Calculated properties

Within PBEsol, orthorhombic TaV₂Si₆ (#21) (under 5 GPa) is found to have a volume of 12.8 Å³ per atom. Within rVV10, UNCl (P4/nmm) is found to have a volume of 18.3 Å³ per atom. Experimentally, it has a volume of 17.97 Å³/atom (diffraction). monoclinic Si₂HCl₅ (#14) ([001] axis strained uniaxially by +3.6%) was studied in HSE06+D3, where its volume equals 29.2 Å³ per atom. CuPTe3 (P42/mnm) (-2.25% biaxial strain in the (001) plane) was studied in MACE-MPA-0 (machine-learned potential), where its volume equals 28.5 Å³ per atom. Within OFR2, tetragonal ZrGeO₄ (#119) is found to have a volume of 12.5 Å³ per atom. In experiments on ZrGeO4 (I41/a), the volume is 10.41 Å³/atom (diffraction). V6MoFe (Pm-3) was studied in PBEsol, where its volume equals 13.0 Å³ per atom. cubic CrAg₃Te₄ (#215) was studied in PBEsol, where its volume equals 31.5 Å³ per atom. orthorhombic Nb₃MoSi₂ (#42) was studied in PET-MAD-S 1.6 (machine-learned potential), where its volume equals 15.8 Å³ per atom. tetragonal Ca₃V₂O₇ (#139) was studied in OFR2, where its volume equals 11.2 Å³ per atom. tetragonal Sr₃V₂Se₇ (#139) (under 3 GPa) was studied in PET-OMat-S (machine-learned potential), where its volume equals 24.5 Å³ per atom. Within HSE06, rhombohedral Cu₅Ge (#155) ([11-20] axis strained uniaxially by -0.75%) is found to have a volume of 12.4 Å³ per atom. O (I4/mmm) was studied in HSE06+D3(BJ), where its volume equals 10.9 Å³ per atom. Within PBEsol+D3, triclinic CdClI (#2) is found to have a volume of 27.7 Å³ per atom. Within LDA, cubic NaCdPbSb (#216) is found to have a volume of 26.0 Å³ per atom. tetragonal Ti₅AgIn₄ (#123) was studied in r2SCAN, where its volume equals 18.6 Å³ per atom. Within PBEsol, Sr2Ta2O7 (Cmcm) is found to have a volume of 13.9 Å³ per atom. As measured, Sr2Ta2O7 (Cmc21) has a volume of 13.84 Å³/atom (diffraction).